DFT (r2SCAN) gives Pb₂Be₈AlTaO₁₄ [Pmc2₁, orthorhombic] a volume of 8.8 Å3/atom.

Experimentally, HgS (F-43m) has a volume of 25.05 Å³/atom (diffraction). r2SCAN+rVV10 gives wurtzite HgS [P6₃mc, hexagonal] a volume of 25.6 Å3/atom.

hybrid DFT (HSE06) predicts that Be₃SeS₂ [Pmc2₁, orthorhombic] has a volume of 15.2 Å3/atom.

DFT (r2SCAN) predicts that NiB₁₄₄O₂₃ [P3m1, trigonal] has a volume of 7.3 Å3/atom.

DFT (r2SCAN) predicts that TaNbSn [P4/nmm, tetragonal] has a volume of 19.4 Å3/atom.

DFT (r2SCAN) predicts that AgVF6 [P21/c] has a volume of 14.4 Å3/atom.

DFT (r2SCAN) predicts that Y7TiIr16O48 [P31m] has a volume of 12.2 Å3/atom.

DFT (r2SCAN) predicts that La₂PdGa [Amm2, orthorhombic] has a volume of 26.8 Å3/atom.

r2SCAN+rVV10 gives Na2Sr3NdCuZn4Si5 [R3m] a volume of 22.1 Å3/atom.

DFT (r2SCAN) gives Sr₇EuMg₈O₁₆ [Pm, monoclinic] a volume of 13.2 Å3/atom.

r2SCAN+rVV10 predicts that KBaBi(BO3)2 [R-3m] has a volume of 14.3 Å3/atom.

DFT (r2SCAN) predicts that TaNiAs₂ [P6₃/mmc, hexagonal] has a volume of 15.7 Å3/atom.

DFT (r2SCAN) gives CuTiTeO₆ [C2, monoclinic] a volume of 11.2 Å3/atom.

DFT (r2SCAN) gives CuAlTeS [Pmc2₁, orthorhombic] a volume of 22.4 Å3/atom.

r2SCAN+rVV10 predicts that Na₃ScGe₂Se₆ [C2, monoclinic] has a volume of 25.1 Å3/atom.

hybrid DFT (HSE06) gives Zn₂SiSe₄ [I4̄2m, tetragonal] a volume of 24.4 Å3/atom.

DFT (r2SCAN) predicts that CsNa₂SrPt₆B₂ [P6/mmm, hexagonal] has a volume of 18.6 Å3/atom.

DFT (r2SCAN) predicts that KMgBi [P4/nmm] has a volume of 33.6 Å3/atom.

As measured, Bi2Te3 (R-3m) has a volume of 33.95 Å³/atom (diffraction). DFT (r2SCAN) gives alpha-Bi₂Te₃ a volume of 36.5 Å3/atom.

r2SCAN+U predicts that Ta₂MoO₆ [C2/m, monoclinic] has a volume of 13.3 Å3/atom.

When La2Ti2O7 (P21) is measured, the volume is 12.65 Å³/atom (diffraction). r2SCAN+U predicts that layered perovskite La₂Ti₂O₇ [P2₁, monoclinic] has a volume of 12.8 Å3/atom.

DFT (r2SCAN) gives SrSi4O9 [C2] a volume of 14.2 Å3/atom.

DFT (r2SCAN) predicts that Th₂SnO₅ [P3̄m1, trigonal] has a volume of 15.7 Å3/atom.

r2SCAN+rVV10 gives PtSn₂Te [P3̄m1, trigonal] a volume of 25.9 Å3/atom.

DFT (r2SCAN) predicts that Sc₄ZrNb₅InC₈ [P2/m, monoclinic] has a volume of 14.3 Å3/atom.

DFT-LDA gives OsGe₂ [C2/m, monoclinic] a volume of 15.2 Å3/atom.

r2SCAN+rVV10 gives Li₁₂Ca₆PbSi₅S₂₄ [P222, orthorhombic] a volume of 19.5 Å3/atom.

DFT (r2SCAN) predicts that Co₃PtN [Cmcm, orthorhombic] has a volume of 11.2 Å3/atom.

r2SCAN+rVV10 gives Ta₂MoBSb [Cmcm, orthorhombic] a volume of 17.4 Å3/atom.

DFT (r2SCAN) predicts that Lu₂Sc₄WN₈ [P4̄m2, tetragonal] has a volume of 12.6 Å3/atom.

r2SCAN+rVV10 predicts that Cs₃SbO₄ [Pnma, orthorhombic] has a volume of 24.8 Å3/atom.

r2SCAN+rVV10 gives CsNdS₂ [R3̄m, rhombohedral] a volume of 30.9 Å3/atom.